DFT results

formula & space group & system & theory & remark & result & experiment \\
\hline
potassium lutetium ruthenium hydride (KLuRuH6) & F-43m & - & HSE06 & - & calculated Eg^dir 3.820 eV & - \\
Cu2Al intermetallic & Cmcm & - & BEEF-vdW & - & electronic DOS in a window of about ±0.2 eV centered on the Fermi energy 0.293 states/eV per atom & - \\
diniobium carbide & P-3m1 & - & revTPSS & - & cell volume per atom 14.1 Å^3/atom & - \\
PbCd2SeTe2 & Cm & - & mBJ & - & effective mass of electrons 0.44 mₑ & - \\
SrCuZn2In intermetallic & Imm2 & on the lattice of SrAgZn2In & r2SCAN & - & electronic DOS in a window of about ±0.2 eV centered on the Fermi energy 0.532 states/eV per atom; directionally averaged bare plasma frequency 5.969 eV; directionally averaged resistivity–mean free path product 11.35 10⁻¹⁶ Ω m² & - \\
Cd3S2Se & Immm & - & LDA & - & cell volume per atom 20.1 Å^3/atom & - \\
WAl & Fd-3m & - & r2SCAN & - & cell volume per atom 15.0 Å^3/atom & - \\
ScZrPd6 & P4/mmm & - & r2SCAN & - & cell volume per atom 15.8 Å^3/atom & - \\
Mg2Sn2Se3Te & Cm & - & LDA & - & cell volume per atom 24.2 Å^3/atom & - \\
NbMo2Al9 intermetallic & Fmmm & - & PET-OMAD-S (machine-learned potential) & - & frequency of the lowest Γ-point optical mode (negative values denote imaginary frequencies) -136.3 1/cm & - \\
PbGe8Si3 & P3m1 & at 2 GPa & PBEsol & - & calculated bandgap energy 0.00 eV & - \\
MgYScPd2 & I-4m2 & - & HISS & - & electronic DOS in a window of about ±0.2 eV centered on the Fermi energy 0.574 states/eV per atom & - \\
InGaAlBAs2N2 & P1 & - & PBEsol & - & Debye temperature from elastic constants 360.9 K & - \\
Ta3Nb5Au2 & Amm2 & - & r2SCAN & - & a 3.473 Å; unit-cell edge length b 4.433 Å; lattice parameter c 23.13 Å; density 13.07 g/cm^3; average distance from each atom to its closest neighbor 2.816 Å; shortest Nb–X distance (X in the first shell) 2.816 Å & - \\
InTi2Mo & P4/mmm & - & LDA & - & cell volume per atom 16.6 Å^3/atom & - \\
V2Ru3In intermetallic & P4/mmm & - & HSE06 & - & calculated bandgap energy 0.00 eV & - \\
SrTiPt2Ga & I-4m2 & -0.5% biaxial strain in the (001) plane & PET-OMAD-S (machine-learned potential) & - & strain energy Es 0.348 meV atom⁻¹; average in-plane stress (σxx + σyy)/2 (tensile > 0) -0.566 GPa & - \\
TiMoCu intermetallic & P4/nmm & - & r2SCAN & - & ρph(300 K) in the ab plane 11.01 uOhm cm; c-axis ρe-ph at room temperature 20.43 uOhm cm; electron-phonon mass enhancement parameter λ 0.262; electron mean free path at room temperature 9.881 nm & - \\
ZnAu2Al intermetallic & P63/mmc & - & r2SCAN & - & cell volume per atom 17.1 Å^3/atom & - \\
ZnPt2In & Cmcm & - & PBEsol & - & bulk modulus B 177 GPa & - \\
Sr2TeCl2 & P-3m1 & - & LDA & - & effective mass of electrons 0.45 mₑ & - \\
cotunnite hafnium oxide & Pnma & -2% uniaxial strain along [010] & r2SCAN & - & cell volume per atom 9.8 Å^3/atom & unstrained HfO2 (P21/c): volume = 11.53 Å³/atom (diffraction) \\
sodium gallium hydride (NaGaH) & R-3m & - & PBEsol & doubtful & frequency of the lowest Γ-point optical mode (negative values denote imaginary frequencies) 125.4 1/cm & - \\
rubidium gallium fluoride (Rb2GaF5) & P4/mmm & - & PBEsol & - & effective mass of electrons 0.57 mₑ & - \\